Calculated properties

Calculations on hexagonal perovskite NiBaO3 with HSE06 yield a calculated band gap of 3.34 eV.

Calculations on ordered Sn0.2Si0.8C [R3m, #160] with r2SCAN yield a calculated band gap of 1.16 eV.

With HSE06, we obtain for ordered Sn0.25Si0.25Ge0.5 [Pmm2, #25] a calculated band gap of 0.33 eV.

With DD-RSH-CAM, we obtain for TaAlO4 [Cmcm, #63] a calculated band gap of 7.07 eV.

Calculations on GaCdZnLiSe4 [I-4, #82] (+0.75% (110) biaxial strain) with r2SCAN yield a calculated band gap of 2.01 eV.

Calculations on Li2Ba2BiSb [Imma] with GW (G₀W₀@r2SCAN) yield a calculated band gap of 0.80 eV.

Calculations on InAg3P2O8 [C2/m, #12] (+1.5% (001) biaxial strain) with HSE06 yield a calculated band gap of 2.95 eV.

With HSE06, we obtain for SrMgAg5 [I-4m2] a calculated band gap of 0.00 eV.

With r2SCAN, we obtain for GaAlCu3NiHf2 [P3m1, #156] (+1.5% (0001) biaxial strain) a calculated band gap of 0.00 eV.

Calculations on TiMoAs2 [Pmc21] with r2SCAN yield a calculated band gap of 0.00 eV.

Calculations on RuO4 [C2/c, #15] (at a pressure of 2 GPa) with SCAN yield a calculated band gap of 2.73 eV.

In experiments on N2 (Pa-3), the optical gap is 8.5 eV (film, 6 K, VUV absorption). With PBEsol+D3, we obtain for N [P6_3/mmc, #194] (-2% (0001) biaxial strain) a calculated band gap of 6.94 eV.

When CrB (Cmcm) is measured, the band gap is 0 eV (orthorhombic, Bf type, metallic, no gap). With PBEsol, we obtain for orthorhombic CrB a calculated band gap of 0.00 eV.

With r2SCAN-L, we obtain for AlBaBr6 [Fm-3m, #225] (at the lattice parameters of CaAlBr6) a calculated band gap of 0.00 eV.

With MVS, we obtain for PbMnSc [Pnma, #62] a calculated band gap of 0.00 eV.

With PBEsol, we obtain for HfO [P-62m, #189] (uniaxial strain ε = -2% along [11-20]) a calculated band gap of 0.00 eV.

With AM05, we obtain for Zn2Mg3S2Te3 [Imm2, #44] a calculated band gap of 1.44 eV.

With HSE06+D3(BJ), we obtain for C2H5Cl [P21/c] a calculated band gap of 7.36 eV.

Calculations on CrMn2Se4 [P-42m, #111] (at the lattice parameters of Cu2CrSe4) with M06-SX (remark: doubtful) yield a calculated band gap of 0.00 eV.

With HSE06+D3(BJ), we obtain for UNTe [P4/nmm, #129] a calculated band gap of 0.00 eV.

With SOGGA, we obtain for NbSTe [Cm, #8] (at a pressure of 1.5 GPa) a calculated band gap of 0.00 eV.

In the lab, CdGeAs2 (chalcopyrite, I-42d) shows a band gap of 0.54 eV. With HSE06, we obtain for CdGeAs2 [P-4m2] a calculated band gap of 0.00 eV.

Calculations on Ga2HgCoSr [P4/mmm, #123] with HSE06 yield a calculated band gap of 0.00 eV.

With sX-LDA, we obtain for CuSc3O [P4/mbm, #127] a calculated band gap of 0.00 eV.

With HSE06, we obtain for Mg2Zn3S5 [Imm2] a calculated band gap of 3.67 eV.

Calculations on Mn3Ta5 [P4/mmm, #123] (uniaxial strain ε = +2.25% along [001]) with PBEsol yield a calculated band gap of 0.00 eV.

Calculations on Al2TaNbO8 [Pnc2] (at 12 GPa) with PBEsol yield a calculated band gap of 3.10 eV.

Calculations on MnScCsI6 [P312, #149] (-3% (0001) biaxial strain) with MGGAC yield a calculated band gap of 2.51 eV.

Calculations on Pb4Sb2S [I4/mmm, #139] with HSE06 yield a calculated band gap of 0.00 eV.

In experiments on ZnGeN2 (Pna21), the band gap is 3.3 eV (approximate value). Calculations on orthorhombic ZnGeN2 [Pna2_1, #33] with HSE06@PBE yield a calculated band gap of 3.25 eV.

With PBEsol+SOC, we obtain for Fe5ZrMn4 [P4/mmm, #123] (at a pressure of 6 GPa) a calculated band gap of 0.00 eV.

Calculations on ordered Sn0.5Si0.125Ge0.375 [R3m, #160] (uniaxial strain ε = +0.75% along [0001]) with PBEsol yield a calculated band gap of 0.00 eV.